At the PBEsol level, Co2Si (P-62m) (on the lattice of Pt2Si) shows a net spin moment of 0.68 μB per atom.
At the r2SCAN level, Li3Mn5Ag4O12 (C2/m, no. 12) shows a net spin moment of 0.17 μB per atom.
According to LDA (VWN), rock salt neodymium monotelluride has a net spin moment of 1.90 μB per atom.
At the LDA level, trimanganese silicide (Pm-3m, no. 221) shows a net spin moment of 1.12 μB per atom.
According to r2SCAN, WVSe2Te2 (P-6m2) has a net spin moment of 0.17 μB per atom.
According to PBE, SrMn4As6 (P-1, no. 2) has a net spin moment of 0.73 μB per atom.
At the r2SCAN level, CaCoMnO4 (Pnma, no. 62) shows a net spin moment of 0.00 μB per atom.
According to HSEsol, Nb2MoVO8 (Cmm2, no. 35) (remark: not the ground state) has a net spin moment of 0.25 μB per atom.
According to PBE, BaMnPbBi (Imm2, no. 44) (uniaxial strain ε = +1.2% along [001]) has a net spin moment of 0.02 μB per atom.
At the PBE+U level, Ag3V2SbO6 (C2/m, no. 12) shows a net spin moment of 0.00 μB per atom.
According to PBE+U, Mn4Sb2O9 (Pbam, no. 55) has a net spin moment of 1.07 μB per atom.
At the r2SCAN level, Mg4Ni6O13 (Fmm2, no. 42) shows a net spin moment of 0.00 μB per atom.
According to LDA, FeCo9 (P-6m2, no. 187) (at p = 4.5 GPa) has a net spin moment of 1.60 μB per atom.
According to HSE06, an atomically thin sheet of HfVSe4 (under an in-plane biaxial strain of +1%) has a net spin moment of 0.20 μB per atom.
According to WC, Fe3Co3Si2 (R3m) (-3% biaxial strain in the (0001) plane) has a net spin moment of 1.27 μB per atom. When unstrained Fe1.5Co1.5Si (alloy, Fm-3m) is measured, the saturation moment per atom is 1.405 μB (1.8 K, SQUID magnetometry).
At the optB86b-vdW level, Sr2ScReO6 (Fm-3m, no. 225) (remark: doubtful) shows a net spin moment of 0.07 μB per atom.
At the PBE+U level, Mg4V2O7 (Cmce, no. 64) shows a net spin moment of 0.00 μB per atom.
According to PBE, BFN (P4/mmm, no. 123) has a net spin moment of 0.43 μB per atom.
According to PBE, Pb2FeNbO6 (P4/mmm, no. 123) (-1% biaxial strain parallel to (100)) has a net spin moment of 0.40 μB per atom.
According to PBE, Ni6MnO8 (R-3m) (+0.5% biaxial strain in the (0001) plane) (remark: doubtful) has a net spin moment of 0.20 μB per atom.
According to PBE, PbVO3 (Pm-3m, no. 221) (constrained to the PbSbO3 lattice) has a net spin moment of 0.20 μB per atom.
According to PBE+U, Sr3Ru2MnO9 (P63mc) has a net spin moment of 0.00 μB per atom.
At the vdW-DF level, Ni3Fe (R-3m, no. 166) shows a net spin moment of 1.07 μB per atom. Experiment gives Ni3Fe (Cu3Au type, Pm-3m) a saturation moment per atom of 1.2 μB (0 K, ordered state).
At the HSEsol level, an atomically thin sheet of V2S3Se (under an in-plane biaxial strain of +2%) shows a net spin moment of 0.33 μB per atom.